Computed values

With AM05, we obtain for Al2NP (space group P3m1) (-2% biaxial strain in the (0001) plane) a strain-induced change in total energy of 8.114 meV per atom and a mean in-plane normal stress in the tension-positive convention of -4.466 GPa.
Calculations on GaAl2As3 (space group I-4m2) (+1% biaxial strain in the (110) plane) with LDA yield a harmonic average of the effective mass of holes over crystal directions of 0.171 m_0, a strain-induced change in total energy of 1.559 meV per atom and a mean in-plane normal stress in the tension-positive convention of 1.107 GPa.
Calculations on ScIn2AlN4 (space group Cmmm) with r2SCAN yield a lowest q = 0 optical phonon frequency ν_opt (minus sign if imaginary) of 79.22 1/cm.
Calculations on RuTiBa2O6 (space group Fm-3m) with MACE-MPA-0 (machine-learned potential) yield a Hill shear modulus of 85.24 GPa, a Hill-averaged Young's modulus of 218.7 GPa, a Poisson's ratio (Voigt–Reuss–Hill average) of 0.283, a longitudinal sound velocity v_l (polycrystalline) of 6.574 km/s, a transverse sound velocity v_t of the polycrystalline aggregate of 3.617 km/s and a Debye temperature from elastic wave velocities of 507.3 K.
With non-SCC DFTB (tight binding), we obtain for SiO2 (space group I41/amd) (at 9 GPa) a volume per atom of 8.0 Å³/atom. In experiments on SiO2 (P3221) at ambient pressure, the volume is 12.55 Å³/atom (diffraction).
With HSE06@PBE, we obtain for In3GaSe4 (space group P3m1) (+1% biaxial strain in the (0001) plane) a computed lowest direct band-gap energy E_dir of 0.732 eV.
Calculations on VBiAs2Cl2 (space group Pm) with r2SCAN+rVV10 yield a computed E_gap of 0.00 eV.
With r2SCAN, we obtain for MgPb2Se2Te (space group P-3m1) (+2.4% uniaxial strain along [0001]) a computed lowest direct band-gap energy E_dir of 1.354 eV.
With r2SCAN, we obtain for Ba4PbTi5O15 (space group P4/mmm) (-1.5% uniaxial strain along [110]) a cell length a of 3.962 angstrom, a lattice parameter c of 20.02 angstrom, a density of 6.532 g cm⁻³, a nearest-neighbor distance averaged over all atoms of 2.142 angstrom, a distance from titanium to the closest atom in its first coordination shell of 1.957 angstrom and a longest Ti bond length in the first coordination shell of 2.015 angstrom.
Calculations on MnCsP (space group P4/nmm) (spins alternating (001) planes) with LDA yield a net spin moment of 0.00 Bohr magnetons per atom.
With WC, we obtain for MgSr2B2O6 (space group C2/m) (-0.75% biaxial strain in the (010) plane) an electron band mass of 0.48 m_0.
Calculations on Cd4MnSe5 (space group R3m) with MACE-MPA-0 (machine-learned potential) yield a volume per atom of 29.4 Å³/atom.
Calculations on PbZnSSe (space group P3m1) with vdW-DF2 yield a lowest q = 0 optical phonon frequency ν_opt (minus sign if imaginary) of 25.26 1/cm.
Calculations on In2CdS4 (space group Fd-3m) with PBEsol yield a computed lowest direct band-gap energy E_dir of 1.294 eV. In the lab, it shows a smallest direct gap of 2.5 eV (300 K, reflectivity).
Calculations on alpha-LaC2 (+1.6% uniaxial strain along [001], other dimensions held) with WC yield a DOS within ~0.2 eV of E_F of 0.336 states/eV per atom, a ⟨v_F⟩ of 7.441 10⁵ m/s, a strain-induced change in total energy of 4.893 meV per atom and a longitudinal stress in uniaxial tension (+) or compression (−) of 5.701 GPa.
Calculations on Cd2SeTe (space group P3m1) (+1.5% biaxial strain in the (0001) plane) with PBEsol yield a cell length a of 4.500 angstrom, a lattice parameter c of 7.165 angstrom, a density of 5.701 g cm⁻³, a nearest-neighbor distance averaged over all atoms of 2.688 angstrom, a distance from selenium to the closest atom in its first coordination shell of 2.637 angstrom and a longest Se bond length in the first coordination shell of 2.698 angstrom.
With MACE-MPA-0 (machine-learned potential), we obtain for MnAgAsS3 (space group Cc) (remark: not the ground state) a volume per atom of 22.3 Å³/atom.
Calculations on CuAu-ordered GaInSb2 (+5.4% shear strain between [100] and [001]) with r2SCAN (remark: without LO-TO splitting) yield an ω_max(Γ) of 209 1/cm.
With r2SCAN, we obtain for Hg4S3Se (space group P3m1) (on the lattice of Cd4S3Se) a Hill shear modulus of 12.65 GPa, a Hill-averaged Young's modulus of 35.56 GPa, a second-order elastic constant C11 of 81.01 GPa, a second-order elastic constant C12 of 57.60 GPa, a second-order elastic constant C13 of 49.00 GPa and a second-order elastic constant C33 of 92.43 GPa.
With vdW-DF-cx, we obtain for rock-salt SnS (space group Fm-3m) a longitudinal sound velocity v_l (polycrystalline) of 4.674 km/s, a transverse sound velocity v_t of the polycrystalline aggregate of 2.627 km/s and a Debye temperature from elastic wave velocities of 299.6 K. In experiments on SnS (Pnma), the longitudinal speed of sound is 3715 m/s (ultrasonic pulse echo) and the transverse speed of sound is 1701 m/s (ultrasonic pulse echo). In experiments on SnS (orthorhombic, Pnma), the Debye temperature is 270 K (80 K).
Calculations on InGa3As4 (space group Amm2) (+1.5% biaxial strain in the (001) plane) with PBEsol (remark: without LO-TO splitting) yield an ω_max(Γ) of 246 1/cm.
With r2SCAN+rVV10, we obtain for TiSbI (space group P3m1) (at 1 GPa) a cell length a of 3.827 angstrom, a lattice parameter c of 6.528 angstrom, a density of 5.948 g cm⁻³, a nearest-neighbor distance averaged over all atoms of 2.763 angstrom and a ⟨d_NN⟩ (Sb site, 3-fold coordination) of 2.706 angstrom.
Calculations on an atomically thin sheet of Si3H (+2% biaxial strain in its plane) with PET-MAD-S 1.6 (machine-learned potential) yield a strain-induced change in total energy of 7.680 meV per atom and a mean in-plane 2D stress (positive = tensile) of 3.712 N/m.
Calculations on AlBN2 (space group Amm2) (at 1.5 GPa) with rVV10 yield a volume per atom of 11.0 Å³/atom.